Calculated properties

1. tetragonal germanium(IV) sulfide (#122): DFT-LDA volume per atom 22.0 Å³ per atom; vs lab value: volume = 22.88 Å³/atom (diffraction)
2. In2 O6 Pb1 Zr1 (#155), at 3 GPa: DFT (PBE) volume per atom 13.6 Å³ per atom
3. C5 Hf2 Nb2 Ti1 (#107): DFT (PBEsol) volume per atom 11.3 Å³ per atom
4. MgScPtSi (P63mc): DFT (PBEsol) volume per atom 17.3 Å³ per atom
5. Ba1 P1 Pd2 Sb1 (#99): MACE-MPA-0 (machine-learned potential) volume per atom 23.6 Å³ per atom
6. Ba3 O9 Ti2 Zr1 (#99), +2% uniaxial strain along [100]: DFT (PBEsol) volume per atom 13.5 Å³ per atom
7. Al2 As1 P1 (#160): RPBE volume per atom 22.7 Å³ per atom
8. Mg2 S3 Se1 Zn2 (#156), +1.6% biaxial strain in the (10-10) plane: BLYP+D3 volume per atom 22.7 Å³ per atom
9. Mg4 O8 Si1 Sn1 (#216): MACE-MPA-0+D3(BJ) (machine-learned potential) volume per atom 10.6 Å³ per atom
10. Li1 Na5 S6 (#38): DFT (r2SCAN) volume per atom 21.4 Å³ per atom
11. stannite Cu$_{2}$HgSiTe$_{4}$, +1.5% uniaxial strain along [110]: DFT (r2SCAN) volume per atom 28.2 Å³ per atom
12. Cd2 Mg2 S1 Se1 Te2 (#25), +0.5% biaxial strain in the (001) plane: DFT (r2SCAN) volume per atom 29.9 Å³ per atom